Simulation summary

Calculations on the Ba-Au-Pb compound BaAu₂Pb₂ (I4/mmm, #139) (no spin) with r²SCAN yield an atomic volume of 29.2 Å3/atom.
With r²SCAN, we obtain for yttrium indium oxide (Y₄In₂O) (I4/mmm, #139) an atomic volume of 25.2 Å3/atom.
Calculations on lanthanum mercury fluoride (LaHgF₅) (P6̄m2, #187) with r²SCAN yield an atomic volume of 14.8 Å3/atom.
With r²SCAN, we obtain for the Ta-Co-Cu-Al compound TaCoCuAl₄ (P4/mmm, #123) an atomic volume of 14.6 Å3/atom.
With r²SCAN, we obtain for ScThN3 (P4/mbm) an atomic volume of 13.3 Å3/atom.
Calculations on calcium cobalt nickel germanide (Ca₂Co₂NiGe₅) (Ibam, #72) with r²SCAN yield an atomic volume of 16.4 Å3/atom.
Calculations on Si5O7Cl6 (C2) with r²SCAN yield an atomic volume of 22.2 Å3/atom.
Calculations on the V-W-Os compound V₄W₃Os₅ (P4/mmm, #123) with r²SCAN yield an atomic volume of 14.2 Å3/atom.
Calculations on the Li-Ca-Bi compound LiCaBi (F4̄3m, #216) with r²SCAN yield an atomic volume of 31.4 Å3/atom.
Calculations on Pt2RhSi (P4/mmm) (no spin) with r²SCAN yield an atomic volume of 14.1 Å3/atom.
With r²SCAN, we obtain for the K-Fe-Bi compound KFe₄Bi₁₂ (Im3̄, #204) an atomic volume of 28.1 Å3/atom.
With r²SCAN, we obtain for chalcopyrite CuGaS₂ (I4̄2d, #122) an atomic volume of 18.6 Å3/atom. When it is measured, the volume is 18.75 Å³/atom (diffraction).
With GGA-PBEsol, we obtain for AgI2(AsF6) (P2/m) an atomic volume of 21.2 Å3/atom.
Calculations on barium aluminum carbide (BaAlC₃) (P6/mmm, #191) with r2SCAN+rVV10 yield an atomic volume of 17.1 Å3/atom.
With r²SCAN, we obtain for lithium magnesium fluoride (Li₂MgF₄) (Imma, #74) an atomic volume of 10.0 Å3/atom.
Calculations on lithium silver tin telluride (LiAgSnTe₂) (P4/nmm, #129) with HSEsol yield an atomic volume of 25.5 Å3/atom.
With GGA-PBE, we obtain for lanthanum zinc platinum oxide (La₂ZnPtO₆) (P2₁/c, #14) an atomic volume of 13.0 Å3/atom.
With r²SCAN, we obtain for B₂HNb₂Ru (P4/mbm, #127) an atomic volume of 10.2 Å3/atom.
Calculations on lanthanum lutetium fluoride (LaLuF₆) (P1, #1) with r²SCAN yield an atomic volume of 12.4 Å3/atom.
With HSE06, we obtain for LiZn(CO₃)(OH) (Pmn2₁, #31) an atomic volume of 10.6 Å3/atom.
With r²SCAN, we obtain for barium copper sulfide (BaCu₆S₄) (I4/mmm, #139) an atomic volume of 16.4 Å3/atom.
Calculations on Gd₂H₄LuSi₂ (Cmmm, #65) with r²SCAN yield an atomic volume of 13.9 Å3/atom.
Calculations on rubidium thallium sulfide (RbTl₄S₃) (I422, #97) with GGA-PBEsol yield an atomic volume of 29.6 Å3/atom.
Calculations on lithium barium copper selenide (Li₃BaCuSe₃) (Cmme, #67) with r2SCAN+rVV10 yield an atomic volume of 20.2 Å3/atom.
With r²SCAN, we obtain for RbEuAu3 (Imm2) an atomic volume of 26.9 Å3/atom.
With GGA-PBE, we obtain for tantalum vanadium boride (Ta₂VB₂) (P4/mbm, #127) an atomic volume of 11.8 Å3/atom.
With GGA-PBE, we obtain for rubidium lithium chromium oxide (RbLiCrO₄) (P6₃, #173) an atomic volume of 17.3 Å3/atom. In experiments on it, the volume is 16.89 Å³/atom (diffraction).
With r²SCAN, we obtain for cesium potassium phosphide (CsK₂P) (P6₃mc, #186) an atomic volume of 38.7 Å3/atom.
With r²SCAN, we obtain for iron hafnium nitride (FeHfN₂) (R3̄m, #166) an atomic volume of 10.8 Å3/atom.
Calculations on Ca2BC2N2(CN) (P1) with r2SCAN+rVV10 yield an atomic volume of 15.2 Å3/atom.
Calculations on the Sm-Pd-Hg compound SmPdHg (P6̄2m, #189) with GGA-PBE yield an atomic volume of 22.7 Å3/atom. In experiments on it, the volume is 21.73 Å³/atom (diffraction).
With r2SCAN+U, we obtain for Ba2CoO3 (C2/c) an atomic volume of 18.9 Å3/atom.